## lanthanum aluminum tungsten oxide LaAlWO6 [No. 149]
r2SCAN meta-GGA results
single-crystal elastic constant C11: 286 GPa
single-crystal elastic constant C12: 131 GPa
single-crystal elastic constant C13: 97.8 GPa
single-crystal elastic constant C33: 192 GPa
single-crystal elastic constant C44: 53.6 GPa
single-crystal elastic constant C15: -30.0 GPa

## silver titanium selenide Ag3TiSe4 [No. 215]
r2SCAN+rVV10 results
remark: has imaginary modes; without LO-TO splitting
maximum zone-center phonon frequency (no LO-TO splitting): 318 1/cm

## barium strontium sulfide Ba5SrS6 [No. 12]
r2SCAN+rVV10 results
average self-force constant of Ba: 76 N/m
average self-force constant of Sr: 67 N/m
average self-force constant of S: 65 N/m

## Ge8Se7S [P-1], at 600 K
r2SCAN+rVV10 results
median group velocity of heat-carrying phonons along the direction of highest thermal conductivity: 1.5 km s⁻¹
median phonon lifetime (heat-carrying modes, κ_max direction): 7.9 ps

## SnV3O8 [P1]
r2SCAN+U results
mean phonon frequency ⟨ω⟩ for Sn atoms: 203 1/cm
mean phonon frequency ⟨ω⟩ for V atoms: 317 1/cm
mean phonon frequency ⟨ω⟩ for O atoms: 456 1/cm

## silver copper fluoride Ag4CuF5 [No. 87]
r2SCAN meta-GGA results
E_f: -1.3 eV per atom

## La2Cu2O2SeS [No. 99]
r2SCAN + SOC results
undoped a-axis Seebeck coefficient at 900 K: -384 μV K⁻¹
intrinsic Seebeck coefficient along the c axis at 900 K: -221 μV K⁻¹

## TlBiP2S6 [P21]
r2SCAN meta-GGA results
volume: 25 Å³ per atom
experimental value: volume 23.81 Å³/atom (273 K, diffraction)